Computed values

NbV3Mo2Si2 (No. 25) was studied in PET-OMat-S (machine-learned potential), where its V/N equals 14.3 Å³/atom.
Within hybrid DFT (HSE06), InGa3BP5 (R3m) is found to have a V/N of 19.6 Å³/atom.
Within MACE-MPA-0 (machine-learned potential), Sc3RuCoAl2Ga2 (No. 6) is found to have a V/N of 16.6 Å³/atom.
Within PBEsol+D3, Mg2Ge2PSb2As (No. 5) is found to have a V/N of 26.8 Å³/atom.
Nb3Ta2N5 (No. 8) was studied in DFT (r2SCAN), where its V/N equals 10.8 Å³/atom.
K5LiSbAs (No. 160) was studied in hybrid DFT (HSE06), where its V/N equals 35.5 Å³/atom.
Within hybrid DFT (HSE06), Cu2AlS3 (Cm) is found to have a V/N of 18.4 Å³/atom.
Within MACE-MPA-0 (machine-learned potential), TiCo6Al5 (No. 65) is found to have a V/N of 11.9 Å³/atom.
Within GAM, ZrNbTa2Si2 (No. 99) is found to have a V/N of 16.8 Å³/atom.
Within PET-OMAD-S (machine-learned potential), Y3PtZn2 (P-3m1) is found to have a V/N of 21.2 Å³/atom.
ScAu8Ga2 (No. 2) was studied in MACE-MPA-0 (machine-learned potential), where its V/N equals 17.9 Å³/atom.
Within hybrid DFT (HSE06), Ta4Pt2CoNiCu4Al4 (No. 121) is found to have a V/N of 14.2 Å³/atom.
chalcopyrite CdSiAs2 (I-42d) was studied in DFT-PBEsol, where its V/N equals 23.8 Å³/atom.
Within mBEEF, teepleite (Na2H4BO4Cl) is found to have a V/N of 10.4 Å³/atom. Experimentally, it has a volume of 10.64 Å³/atom (diffraction).
Rb2MgClBr3 (No. 71) was studied in DFT (r2SCAN), where its V/N equals 32.6 Å³/atom.
La5CoAu2 (No. 55) was studied in DFT-PBEsol, where its V/N equals 27.6 Å³/atom.
Co2RhNi2Al5 (No. 38) was studied in MACE-MPA-0 (machine-learned potential), where its V/N equals 12.2 Å³/atom.
YSc4N5 (No. 12) was studied in DFT-PBEsol, where its V/N equals 11.8 Å³/atom.
In3AlN3P (No. 156) was studied in DFT (r2SCAN), where its V/N equals 16.4 Å³/atom.
Within DFT-PBEsol, NaNiO2 (P21/c) is found to have a V/N of 9.8 Å³/atom. In experiments on NaNiO2 (C2/m), the volume is 9.98 Å³/atom (diffraction).
CdLaPd (No. 189) was studied in DFT-PBEsol, where its V/N equals 23.0 Å³/atom.
Fe4Co3NiPt4 (No. 44) was studied in MACE-MPA-0 (machine-learned potential), where its V/N equals 13.1 Å³/atom.
Al2S3 (No. 12) was studied in DFT-PBEsol, where its V/N equals 18.6 Å³/atom.
Within PET-OMat-S (machine-learned potential), V2Zn3HgGa2 (No. 69) is found to have a V/N of 15.4 Å³/atom.
Within PET-OMat-S (machine-learned potential), Sr3Mg2Al4 (No. 12) is found to have a V/N of 28.6 Å³/atom.
BaRuZnP (No. 129) was studied in PET-OMAD-S (machine-learned potential), where its V/N equals 23.1 Å³/atom.
Within EAM (force field), Fe4PtNi3 (No. 160) is found to have a V/N of 11.7 Å³/atom.
TiMoSe4 (No. 12) was studied in rVV10, where its V/N equals 21.9 Å³/atom.
Within DFT-PBEsol, AgCu7 (No. 123) is found to have a V/N of 12.0 Å³/atom.
Fe2Co3Ir7 (Cmmm) was studied in DFT (r2SCAN), where its V/N equals 13.2 Å³/atom.
Within DFT (r2SCAN), CoIrIn4 (No. 97) is found to have a V/N of 20.2 Å³/atom.
Within SevenNet-l3i5 (machine-learned potential), BaLaAgO4 (I4mm) is found to have a V/N of 16.2 Å³/atom.